| Compound | Symmetry | System | Theory | Remark | Result | measured |
|---|---|---|---|---|---|---|
| VCrRhIr | Pmmm | 193Ir Mössbauer spectrum | r²SCAN | - | isomer shift (IS) at the Ir site relative to Ir metal 1.44 mm/s | - |
| La2CuIn | P4/mmm | - | r²SCAN | - | imaginary part of the interband dielectric function at 3 eV 9.6; imaginary part of the interband dielectric function at 5 eV 6.6 | - |
| Pd7Zn | Fm-3m | - | r²SCAN | - | magnetisation μ_0M 0.11 T; spin polarisation P(E_F) -31 % | - |
| In2CrS4 | Imma | - | r²SCAN | - | formation energy from the elements -0.80 eV atom⁻¹ | - |
| K3Nb8O21 | P63/mcm | - | r²SCAN | - | average volume of potassium atoms by Bader partitioning 19.3 Å^3; average volume of niobium atoms by Bader partitioning 9.2 Å^3; average volume of oxygen atoms by Bader partitioning 14.6 Å^3 | - |
| La2Au2Sb | P4/mbm | - | r2SCAN+rVV10 | - | imaginary part of the interband dielectric function at 0.5 eV 34; imaginary part of the interband dielectric function at 0.75 eV 33; imaginary part of the interband dielectric function at 1 eV 42; imaginary part of the interband dielectric function at 1.25 eV 31; imaginary part of the interband dielectric function at 1.5 eV 23; imaginary part of the interband dielectric function at 2 eV 17 | - |
| BaMgRhIn3 | Pmma | - | r²SCAN | - | PDOS(E_F) of barium 5d orbitals per eV per atom of Ba 0.56; PDOS(E_F) of rhodium 4d orbitals per eV per atom of Rh 0.51; PDOS(E_F) of indium 5s orbitals per eV per atom of In 0.042; PDOS(E_F) of indium 5p orbitals per eV per atom of In 0.66 | - |
| Sc4IrPd2 | R-3m | - | r²SCAN | - | (ρλ)_max (worst transport axis) 23.9 ×10⁻¹⁶ Ω m² | - |
| Ba6Rh5O15 | R32 | - | r²SCAN | - | highest spin moment in any atom-centred sphere 0.49 μB | - |
| Na2TlCrF8 | Cmmm | - | r2SCAN+U | - | principal component of the electric field gradient at the chromium site -6.31 ×10²¹ V/m²; electric field gradient asymmetry η at the chromium nucleus 0.22; magnitude of the Cr quadrupole coupling constant 22.9 MHz; highest nuclear quadrupole resonance frequency of chromium 11.5 MHz | - |
| KSrHgSb | F-43m | - | r2SCAN shifted to the HSE06 gap+SOC | - | coefficient of direct absorption for 589 nm light 79 per μm; ideal PCE at 0.5 μm absorber thickness (direct transitions only) 30.1 % | - |
| Ca2PtAl3 | P63/mmc | - | r²SCAN | - | (ρλ)_max (worst transport axis) 22.1 ×10⁻¹⁶ Ω m² | - |
| Ba2Pt2InSn3 | Cm | - | r²SCAN | - | bulk modulus K 57 GPa | - |
| CrB-type nickel monoboride | - | - | r²SCAN | - | mean imaginary part of the interband dielectric function from 800 to 2500 nm 22 | - |
| Na3TmBi2Se6 | C2/m | - | r2SCAN+rVV10 shifted to the HSE06 gap | 4f levels left out | calculated absorption edge offset above E_g 0.54 eV; direct optical absorption onset E_onset at 10 μm⁻¹ 2.95 eV; coefficient of direct absorption for 589 nm light 0.00 per μm; ideal PCE at 0.5 μm absorber thickness (direct transitions only) 5.7 % | - |
| Cs3SnPSe7 | P-1 | - | r2SCAN+rVV10 | - | bulk modulus K 14 GPa | - |
| Mo2SBr2 | Cmcm | - | HSE | - | calculated minimum direct band gap 1.79 eV; calculated band gap including spin-orbit coupling 1.79 eV | band gap = 1.64 eV (292 K, scanning tunnelling spectroscopy), band gap = 1.64 eV (single crystal, 298 K, cleaved surface, p-type, scanning tunneling spectroscopy) |
| La2AgZn2 | P4/mbm | - | r²SCAN | - | free-carrier plasma frequency 3.21 eV; rms Fermi velocity ⟨v_F²⟩^(1/2) 3.60 ×10⁵ m/s; product of resistivity and mean free path 18.8 ×10⁻¹⁶ Ω m²; minimum unscreened plasma frequency 3.02 eV; highest plasma frequency ω_p in any direction 3.57 eV; ρλ product along the best axis 15.2 ×10⁻¹⁶ Ω m² | - |
| ordered Rb0.5Li0.5CeSe2 | Cmcm | - | r2SCAN+rVV10 | - | volume per atom 29.2 Å³/atom | - |
| Fe4Co8Al3Si | R-3m | - | r²SCAN | - | density of states at the Fermi energy 0.17 per eV per atom | - |
| Cs2SrThSe4 | P2/m | - | r2SCAN+rVV10 | - | band gap pressure coefficient -38.1 meV/GPa; calculated hydrostatic deformation potential of the gap (dE_g/dlnV) 1.30 eV; calculated V(∂E_g^dir/∂V) 1.68 eV; K 34.1 GPa | - |
| Li2PtI6 | R-3 | - | r2SCAN+rVV10 | - | formation energy from the elements -0.72 eV atom⁻¹ | - |
| NaCoGaF6 | P-31c | - | r2SCAN+U | - | number of 2p electrons per fluorine atom in filled states 5.6; centroid of the occupied F 2p PDOS (E_VBM = 0) -3.69 eV | - |
| Mg5Ni6Sn | Cmmm | - | r²SCAN | - | (ρλ)_max (worst transport axis) 12.1 ×10⁻¹⁶ Ω m²; transport spin polarization 49 % | - |
| V3Al | P4/mmm | - | r²SCAN | - | bulk modulus K 139 GPa | - |
| Hf2WFe5B2 | P4/mbm | - | r²SCAN | - | total magnetic moment per atom 0.00 μB/atom | - |
| KReF8 | P4/nmm | - | r²SCAN | - | effective electron mass in the c direction 4.1 m_0 | - |
| AuSb3 | Cmmm | - | r2SCAN+rVV10 | - | imaginary part of the interband dielectric function at 0.5 eV 91; imaginary part of the interband dielectric function at 0.75 eV 94; imaginary part of the interband dielectric function at 1 eV 82; imaginary part of the interband dielectric function at 1.25 eV 50; imaginary part of the interband dielectric function at 1.5 eV 31; imaginary part of the interband dielectric function at 2 eV 13 | - |
| YTa2B6 | P6/mmm | - | r²SCAN | - | principal component of the electric field gradient at the boron site -0.41 ×10²¹ V/m²; electric field gradient asymmetry η at the boron nucleus 0.25; magnitude of the B quadrupole coupling constant 0.398 MHz; highest nuclear quadrupole resonance frequency of boron 0.201 MHz | - |
| SrSc4Ni5 | P4/mmm | - | r²SCAN | - | L* value 70; a* 5; CIELAB yellow-blue coordinate b* 2; C* 6 | - |
| Ca3Ag2Ge4 | C2/m | - | r²SCAN | - | reflectivity for light of wavelength 450 nm 49 %; reflectivity for light of wavelength 550 nm 37 %; reflectivity for light of wavelength 633 nm 42 %; reflectivity for light of wavelength 650 nm 43 % | - |
| CaLa2Au8 | C2/m | - | r²SCAN | - | absorption cross section per particle volume (C_abs/V) for a small sphere immersed in water, 400 to 700 nm 25 μm²/μm³; absorption cross section per particle volume (C_abs/V) for a small sphere immersed in water, 700 to 1350 nm 4.7 μm²/μm³ | - |